DFT results

Q: What does BLYP give for BaSr₂La (space group P4/mmm) (remark: doubtful: it relaxed to a cell whose proportions differ from the given one's by over 8%; without LO-TO splitting)?
A: The highest zone-center phonon frequency is 99 cm⁻¹.

Task: estimate the r²SCAN result for Fe₂Ni₂Al (space group R-3m).
Answer: formation energy -0.25 eV per atom

Q: What does DFT-LDA give for M-YTaO₄?
A: The volume is 11.7 Å³ per atom.
In experiments on YTaO4 (P2/c), the volume is 12.25 Å³/atom (diffraction).

Task: estimate the GGA-PBEsol result for Sr2TiGeO6 (space group Fm-3m).
Answer: Poisson's ratio (Hill average) 0.234, longitudinal speed of sound in a polycrystal 7.790 km/s, transverse speed of sound in a polycrystal 4.587 km/s and elastic Debye temperature 673.3 K

Task: estimate the GFN1-xTB (tight binding) result for GeSi7 (space group P3m1) (-1.5% biaxial strain in the (10-10) plane, other dimensions held).
Answer: theoretical band gap 0.24 eV

Q: What does rev-vdW-DF2 give for CsKPdSi₂ (space group P-6m2)?
A: The shear modulus (Hill average) is 7.82 GPa, the Young's modulus (Hill average) is 20.72 GPa and the Poisson's ratio (Hill average) is 0.325.

Task: estimate the HSE result for CaAl₂C₂ (space group P-3m1).
Answer: theoretical band gap 1.59 eV

Q: What does r2SCAN+SOC give for CoNi₂ (space group I4/mmm) (biaxially strained by +1% in the (001) plane)?
A: The net magnetic moment is 1.07 μB per atom.

Task: estimate the HSE result for Ca₆AgAuSn₄ (space group I4/mmm).
Answer: density of states within about 0.4 eV of the Fermi level 0.400 states/eV per atom

Task: estimate the RS-DDH result for Sr₂Ta₂O₇ (space group Cmcm) (strained +2.25% in shear between [100] and [001]).
Answer: theoretical smallest direct gap 5.153 eV
When unstrained Sr2Ta2O7 (Cmcm) is measured, the band gap is 4.6 eV (powder).

Q: What does HSE give for cubic perovskite BaMoO₃ (under uniaxial strain of -1% in the [111] direction) (remark: without LO-TO splitting)?
A: The highest zone-center phonon frequency is 551 cm⁻¹.

Task: estimate the DFT-LDA result for PbTe₂ (space group I4/mcm) (remark: without LO-TO splitting).
Answer: highest zone-center phonon frequency 165 cm⁻¹

Q: What does OFR2 give for Ni₂PdIn (space group P4/mmm) (in the unit cell of Ni₂AuIn)?
A: The net magnetic moment is 0.16 μB per atom.

Task: estimate the PET-OMat-S (machine-learned potential) result for InGaB₂N₄ (space group I-42m) (+1.6% (110) biaxial strain, out-of-plane dimension fixed).
Answer: energy relative to the unstrained cell 8.111 meV/atom and mean in-plane stress, positive in tension 8.403 GPa

Task: estimate the HSE result for Rb₂CdF₂Br₂ (space group I4/mmm) (in the unit cell of Rb₂CdF₂Cl₂) (remark: without LO-TO splitting).
Answer: highest zone-center phonon frequency 287 cm⁻¹

Q: What does HSE give for HfRhPdSn (space group F-43m)?
A: The volume is 17.2 Å³ per atom.

Q: What does HSE give for CaBi₂O₆ (space group P-31m) (biaxially strained by -0.5% in the (0001) plane)?
A: The lowest optical phonon at the zone centre (negative if imaginary) is 79.50 cm⁻¹.

Q: What does vdW-DF-C09 give for Na₃ZnF₆ (space group C2/m)?
A: The volume is 12.9 Å³ per atom.

Q: What does GGA-PBEsol give for La₂Pd₃Ge (space group R-3m)?
A: The volume is 19.3 Å³ per atom.

Q: What does r²SCAN give for Cu3Au-type VIr₃?
A: The density of states within about 0.2 eV of the Fermi level is 0.482 states/eV per atom, the mean Fermi velocity is 5.188 10⁵ m/s, the shear modulus (Hill average) is 230.5 GPa, the Young's modulus (Hill average) is 567.1 GPa, the elastic constant C11 is 577.5 GPa and the elastic constant C12 is 236.5 GPa.

Task: estimate the MS-PBEl result for RhRu (space group Pm-3m).
Answer: density of states within about 0.2 eV of the Fermi level 1.527 states/eV per atom, mean Fermi velocity 3.794 10⁵ m/s, spin polarisation near the Fermi level -27.02 % and largest spin moment on one atom 0.660 μB

Q: What does r2SCAN+rVV10 give for HPbSI (space group C2/m)?
A: The highest zone-centre vibration of the computed cell is 2641 cm⁻¹.

Task: estimate the HSE12 result for Pt2CoAl (space group P4/mmm).
Answer: volume 14.0 Å³ per atom

Task: estimate the GFN1-xTB (tight binding) result for GaAl₃P₃Sb (space group Amm2).
Answer: volume 22.5 Å³ per atom